Benchmark for LiUO2(BO3) (P21/c)

Volume. Calculations give 12.63 Å³/atom with r2SCAN and 12.41 Å³/atom with r2SCAN+rVV10. Experiment gives 12.58 Å³/atom (diffraction).